We ran r²SCAN+rVV10 on PdZrSe2S2 in R-3m (no spin) and found that its volume is 22.8 Å³ per atom.
We ran DFT-HSE06 on SnO in Cmcm and found that its theoretical band gap is 2.00 eV. In experiments on SnO (P4/nmm), the band gap is 0.7 eV.